{"compound": "tetragonal CrAu₄", "space_group": "I4/m", "system": "AFM, alternating (110) planes", "method": "PBEsol", "density of states within about 0.4 eV of the Fermi level [states/eV per atom]": 0.452, "largest spin moment on one atom [μB]": 4.063, "experiment": "CrAu4 (Au4X structure, I4/m): ordered moment = 3.2 μB (for Cr, literature magnetic measurement)"}
{"compound": "Pb3Se2Te", "space_group": "I4/mmm", "method": "PBEsol", "lattice constant a [Å]": 4.408, "lattice constant c [Å]": 18.64, "density [g/cm³]": 8.321, "mean distance to the nearest neighbour [Å]": 3.051}
{"compound": "trigonal MgCd₂Se₃", "space_group": "P3m1", "system": "P3m1 ordering, 33% unlike pairs", "method": "HSE06", "computed band gap [eV]": 1.9}
{"compound": "NbP", "space_group": "Fm-3m", "method": "PET-OMat-S (machine-learned potential)", "formation energy [eV per atom]": -0.6}
{"compound": "trigonal Au₃In₂", "space_group": "P3̄m1", "system": "(0001)-plane biaxial strain: +2%", "method": "PBE", "volume [Å³ per atom]": 23}
{"compound": "Hf2Ti2VN5", "space_group": "I4/mmm", "system": "+2% biaxial strain in the (001) plane", "method": "PBE", "volume [Å³ per atom]": 11}
{"compound": "rhombohedral Pb₃NbPO₈", "space_group": "R3m", "method": "vdW-DF-cx", "remark": "doubtful: it includes the strain energy of another functional's geometry", "formation energy [eV per atom]": -2.0}
{"compound": "orthorhombic MgSc₂PbO₆", "space_group": "Imm2", "method": "PBE+U", "computed smallest direct gap [eV]": 0.590}
{"compound": "tetragonal Co₂NiCu", "space_group": "I4/mmm", "method": "LDA (VWN)", "magnetic moment [μB per atom]": 0.9}
{"compound": "tetragonal Pb₂TiSnO₆", "space_group": "P4/mmm", "system": "under an applied pressure of 10 GPa", "method": "PBEsol", "remark": "doubtful", "electron effective mass [electron masses]": 0.68}
{"compound": "trigonal LuYO₃", "space_group": "P3m1", "method": "optB88-vdW", "lowest optical phonon at the zone centre (negative if imaginary) [cm⁻¹]": 117.3}
{"compound": "PdNi3Si2", "space_group": "P-3m1", "method": "PBE", "density [g/cm³]": 7.875, "mean distance to the nearest neighbour [Å]": 2.390, "lattice constant a [Å]": 3.948, "lattice constant c [Å]": 5.291, "mean distance from the Pd site to its 14 nearest neighbours [Å]": 2.686}
{"compound": "trigonal In₅GaP₆", "space_group": "P3m1", "method": "PBE", "electron effective mass [electron masses]": 0.05}
{"compound": "cubic Al₃GaAs₄", "space_group": "P4̄3m", "system": "(111)-plane biaxial strain: +3%", "method": "PBEsol+D3(BJ)", "remark": "doubtful: it includes the strain energy of another functional's geometry", "energy relative to the unstrained cell [meV/atom]": 45.82}
{"compound": "cubic GaAs", "system": "+2.4% (110) biaxial strain, out-of-plane dimension fixed", "method": "r2SCAN", "energy relative to the unstrained cell [meV/atom]": 14.19, "mean in-plane stress, positive in tension [GPa]": 3.925}
{"compound": "tetragonal TiNbCu₃", "space_group": "I4mm", "method": "PET-OMat-S (machine-learned potential)", "bulk modulus [GPa]": 145}